First-principles data

Q: What does MACE-MPA-0+D3(BJ) (machine-learned potential) give for tetragonal KLaSn$_2$O$_6$ in P4/mmm?
A: The atomic volume is 13.6 Å3/atom.

Q: What does r2SCAN meta-GGA give for monoclinic CsKPtC$_2$ in P2/m (1 + 1 superlattice)?
A: The atomic volume is 26.9 Å3/atom.

Task: estimate the DFT-LDA result for tetragonal BaSrTiSnO$_6$ in P4/mmm (2 + 2 superlattice).
Answer: atomic volume 12.7 Å3/atom

Task: estimate the MACE-MPA-0 (machine-learned potential) result for tetragonal ordered Cd$_{0.5}$Zn$_{0.5}$O in P-4m2.
Answer: atomic volume 14.5 Å3/atom

Q: What does DFT (PBEsol) give for orthorhombic TaVCN in Pmm2 (2 + 2 superlattice)?
A: The atomic volume is 9.9 Å3/atom.

Q: What does DFT (PBEsol) give for trigonal TiPtSe$_2$Te$_2$ in P3m1 (2 + 2 superlattice)?
A: The atomic volume is 23.1 Å3/atom.

Task: estimate the PET-OMat-S (machine-learned potential) result for orthorhombic Ga2InAlSb4 in #17 (2 + 2 superlattice).
Answer: atomic volume 25.1 Å3/atom

Task: estimate the DFT (PBEsol) result for diamond cubic silicon in Fd-3m.
Answer: atomic volume 20.1 Å3/atom
In the lab, it shows a volume of 20.02 Å³/atom (298 K, diffraction).

Q: What does DFT (PBEsol) give for monoclinic ordered Hf$_{0.5}$Ti$_{0.5}$Si in P2$_1$/m?
A: The atomic volume is 15.7 Å3/atom.

Task: estimate the BLYP result for In2PAs in P-4m2.
Answer: atomic volume 29.7 Å3/atom

Q: What does MACE-MPA-0 (machine-learned potential) give for Mn6ZnHgCN in P4mm (1 + 1 superlattice)?
A: The atomic volume is 12.1 Å3/atom.

Task: estimate the PET-MAD-S 1.6 (machine-learned potential) result for Ga2SbBi in R3m.
Answer: atomic volume 30.5 Å3/atom